Simulation summary

With HSEsol, we obtain for ordered Al2Te0.5S2.5 (Imm2) a theoretical energy gap of 3.40 eV.

Calculations on Mg2MnCo3 (P63/mmc) with PBE yield a theoretical energy gap of 0.00 eV.

With HSE06, we obtain for B2O2NH (Cc) a theoretical minimum direct energy gap of 9.77 eV, a ρ_calc of 2.99 g/cc and an energy above the convex hull of competing phases of 58 meV atom⁻¹.

Calculations on Cr3OsO6(OH)2 (C2/m) with r2SCAN yield a formation energy from the elements of -1.81 eV atom⁻¹.

Calculations on Fe4O5 (C2/m) with r2SCAN+U yield a max. atomic moment of 3.81 Bohr magnetons, a magnetisation μ0M of 0.00 T and an energy by which FM order is favored over the best competing order of -116 meV per magnetic atom.

With r2SCAN+rVV10, we obtain for CdZn2CrTe4 (I222) a formation energy from the elements of -0.39 eV atom⁻¹.

With r2SCAN+rVV10, we obtain for AlOCl (Pmmn) a modulus of rigidity of 38 GPa and an E of 93 GPa.

Calculations on iron(II) niobate (FeNb2O6) (P42/mnm) with r2SCAN yield a cell volume per atom of 11.5 Å³ per atom. In experiments on FeNb2O6 (Pbcn), the volume is 11.43 Å³/atom (diffraction).